Computed values

AuAg5Ti2 (#65) by hybrid DFT (HSE06) → density of electronic states g(E) within roughly 0.4 eV on either side of the Fermi level 0.308 states/eV per atom, spin polarisation near the Fermi level -9.68 %, maximum site-projected spin moment 1.409 μB
MgLiKTe2 (#119) by DFT-PBEsol → static relative permittivity 11.7
Ta2NiAl3 (P63/mmc) by DFT (r2SCAN) → computed VBM–CBM gap 0.00 eV
La2O2BrI (#99) by r2SCAN+D3(BJ)-ATM → V/N 24.2 Å3/atom
marcasite iron(II) disulfide, at 8 GPa by DFT (r2SCAN) → elastic Debye temperature θ_D 758.3 K [experimental value: FeS2 (Pa-3) at ambient pressure: Debye temperature 645 K (from Debye-type fit to thermal expansion)]
HfCaN2 (#122) by DFT-PBEsol → minimum optical phonon frequency ω_min at the Γ point (imaginary modes negative) 167.1 cm⁻¹, ε_∞ (isotropic average) 5.923, zero-frequency electronic refractive index (directional average) 2.434, birefringence (n_e − n_o) 0.050
Sc4GeO8 (C2/m) by DFT (r2SCAN) → static relative permittivity 14.9
ScMgNO (#123), at 7.5 GPa by PET-OMAD-S (machine-learned potential) → minimum optical phonon frequency ω_min at the Γ point (imaginary modes negative) 259.3 cm⁻¹, mean phonon thermal conductivity κ_ph at a temperature of 300 K 32.56 W/m-K, phonon thermal conductivity κ_ph in the plane normal to c at 300 K 33.89 W/m-K, c-axis component of the lattice thermal conductivity tensor at 300 K 29.92 W/m-K, isotropic average of the lattice thermal conductivity tensor at 300 K in the absence of isotopic disorder 34.05 W/m-K
ScSbSe3 (P21/m), -1% uniaxial strain along [100] by rVV10 → computed lowest direct bandgap 0.925 eV
CoHfGe2 (#129) by DFT-PBEsol → minimum optical phonon frequency ω_min at the Γ point (imaginary modes negative) 97.14 cm⁻¹
ZnCr4 (#87) by DFT (r2SCAN) → minimum optical phonon frequency ω_min at the Γ point (imaginary modes negative) 186.8 cm⁻¹
Al2Te5 (#87) by MVS → computed VBM–CBM gap 1.87 eV
Mg4GeSiO8 (#156) by rigid-ion Morse (force field) (remark: without LO-TO splitting) → top zone-centre optical mode 887 cm⁻¹
Y2SiBr2 (#166) by DFT (LDA) (remark: without LO-TO splitting) → top zone-centre optical mode 348 cm⁻¹
Be4Se3O (P-43m) by hybrid DFT (HSE06) → computed VBM–CBM gap 2.50 eV
B2 RuV (#221) by SCAN → formation energy from the elements -0.34 eV atom⁻¹
Ga6PAs4Sb (P3m1) by DFT-PBEsol → minimum optical phonon frequency ω_min at the Γ point (imaginary modes negative) 33.80 cm⁻¹
2H-CrS2 (P63/mmc), +1.8% shear strain between [11-20] and [0001] by HSE06+D3 → computed lowest direct bandgap 1.425 eV, energy relative to the unstrained structure 0.069 meV per atom, shear stress τ 0.079 GPa
RbBr2 (#139) by hybrid DFT (HSE06) → minimum optical phonon frequency ω_min at the Γ point (imaginary modes negative) 19.61 cm⁻¹
PbSn3Cs4Sb4 (#156), -2.4% biaxial strain in the (10-10) plane, other dimensions held by hybrid DFT (HSE06) → minimum optical phonon frequency ω_min at the Γ point (imaginary modes negative) 31.16 cm⁻¹
GeAs2Te4 (#166), -2.4% uniaxial strain along [1-100] by rVV10 → minimum optical phonon frequency ω_min at the Γ point (imaginary modes negative) -71.87 cm⁻¹
In2ScGaN4 (#65) by evGW@r2SCAN → computed VBM–CBM gap 1.84 eV
α-Al4SiC4, +3% uniaxial strain along [1-100], other dimensions held by PBE0 → computed lowest direct bandgap 3.268 eV, energy relative to the unstrained structure 11.41 meV per atom, longitudinal stress in uniaxial tension (+) or compression (−) 10.63 GPa [experimental value: unstrained Al4SiC4 (hexagonal wurtzite-type Al4SiC4, P63mc): smallest direct gap 3.2 eV (phase modulated spectroscopic ellipsometry)]
Hf3ZrC4 (#65), on the lattice of ZrTa3C4 by DFT (r2SCAN) → density of electronic states g(E) within roughly 0.2 eV on either side of the Fermi level 0.121 states/eV per atom
Au2P2Se3S (#1) by BEEF-vdW → V/N 25.7 Å3/atom
Pt5Rh (#65), -3% biaxial strain in the (010) plane by DFT (r2SCAN) (remark: without LO-TO splitting) → top zone-centre optical mode 215 cm⁻¹
WRu2VC4 (Pmm2) by SevenNet-l3i5 (machine-learned potential) → formation energy from the elements 0.17 eV atom⁻¹
Mn2YSi2 (#69) by AM05 → density of electronic states g(E) within roughly 0.4 eV on either side of the Fermi level 0.653 states/eV per atom, spin polarisation near the Fermi level -9.57 %, maximum site-projected spin moment 1.935 μB [experimental value: Mn2YSi2 (I4/mmm): ordered moment 2.4 μB (for Mn, 80 K, neutron powder diffraction)]
GaBiSb2S6 (#160) by optB88-vdW (remark: doubtful: it includes the strain energy of another functional's geometry) → formation energy from the elements -0.45 eV atom⁻¹
InSbSnS (#160) by OFR2 → computed VBM–CBM gap 0.00 eV
SnGaZn2Ba (#42) by DFT-PBEsol → computed VBM–CBM gap 0.00 eV
Pt2Hf3 (#164) by MS-B86bl → density of electronic states g(E) within roughly 0.2 eV on either side of the Fermi level 0.902 states/eV per atom